Simulation summary

Compound & Symmetry & System & observed & Functional & Calculated E_gap [eV] \\
\hline
pyrite-type MgF2 & - & - & MgF2 (P42/mnm): band gap = 12.2 eV & PBEsol & 6.85 \\
Ga2InPAs2 & Imm2 & - & - & HSE06@PBE & 1.06 \\
LuLaO3 & P3m1 & at the lattice parameters of YLuO3 & unstrained LuLaO3 (perovskite, Pnma): optical gap = 5.6 eV & revPBE & 4.13 \\
ZrNbNi2 & Pm & -2.4% uniaxial strain along [010] & - & LDA & 0.00 \\
TiSiO4 & P-3m1 & - & - & GLLB-SC & 5.62 \\
elpasolite (AlNaK2F6) & - & +2% biaxial strain parallel to (111), zero out-of-plane strain & - & r2SCAN & 7.90 \\
CaAl2Si2-type Cd2BaAs2 & P-3m1 & - & band gap = 0.73 eV (powder, photoluminescence) & PBEsol & 0.29 \\
NbLaO4 & Cmmm & at the lattice parameters of YNbO4 & NbLaO4 (C2/c): optical gap = 4.35 eV (from a fit that allows for excitons, at an unstated temperature, by diffuse reflectance, on a powder) & mBJ & 3.00 \\
Al3B3N4As2 & Amm2 & - & - & vdW-DF-cx & 0.36 \\
ZrBaO3 & I4/mcm & at the lattice parameters of SrZrO3 & unstrained ZrBaO3 (Pm-3m): band gap = 5.1 eV (powder, UV-vis diffuse reflectance) & optB86b-vdW & 3.39 \\
Mo2W2SSe7 & P3m1 & - & - & PBE0@PBE & 1.74 \\
Sn2AlLiO6 & R3 & +2.4% biaxial strain parallel to (0001), zero out-of-plane strain & - & HSE06@PBE & 3.80 \\
Ti2WNiSi4 & Pm & +2.4% biaxial strain in the (001) plane & - & PBE & 0.00 \\
2H-ScCuO2 & P63/mmc & - & ScCuO2 (phase not stated): band gap = 3.5 eV & PBEsol & 2.34 \\
anatase-type ZrO2 & I41/amd & -3% biaxial strain in the (110) plane & ZrO2 (phase not stated): band gap = 5.8 eV (gate oxide) & HSE06 & 5.41 \\
WMoCaSrO8 & I-4 & under biaxial strain of +3% in the (001) plane & - & r2SCAN & 4.11 \\
TaTiBa2O6 & P4/mmm & +2.4% axial strain in the [001] direction & - & PW91 & 0.00 \\
Ni3PdGeSi3 & Pm & under biaxial strain of -2.25% in the (100) plane & - & PBEsol & 0.00 \\
rutile HfO2 & - & under biaxial strain of +2% in the (001) plane & unstrained HfO2 (phase not stated): band gap = 5.55 eV & LDA & 3.60 \\
Ga2SeS & R3m & - & - & GW (G0W0 from PBE) & 2.06 \\
GeSiO4 & F-43m & - & - & HSE06@PBE & 6.00 \\
HgMgSe2 & R3m & - & - & PBEsol & 0.18 \\
C15 ZrFe2 & Fd-3m & -2.25% uniaxial strain along [110] & - & optB88-vdW & 0.00 \\
SnGe5N8 & Pm & - & - & HSEsol & 3.02 \\
Y3NbO7 & Cmmm & - & - & r2SCAN & 3.17 \\
GaPtLi2 & F-43m & under biaxial strain of +3% in the (110) plane & - & optB88-vdW & 0.00 \\
Zr2Hf2S7Se & Cm & - & - & r2SCAN & 0.74 \\
Al2TeSe & R3m & - & - & vdW-DF-C09 & 1.00 \\
MoReS4 & - & sheet & - & PBEsol & 0.00 \\
BAs & F-43m & on the lattice of BP & unstrained BAs (zincblende, F-43m): band gap = 1.83 eV (single crystal, UV-Vis transmission) & GW (G0W0 from PBE) & 1.67 \\
antifluorite K2Se & - & - & - & PBE & 2.09 \\
GeSi2O6 & C2 & +1% biaxial strain in the (001) plane & - & HSE06@PBE & 6.45 \\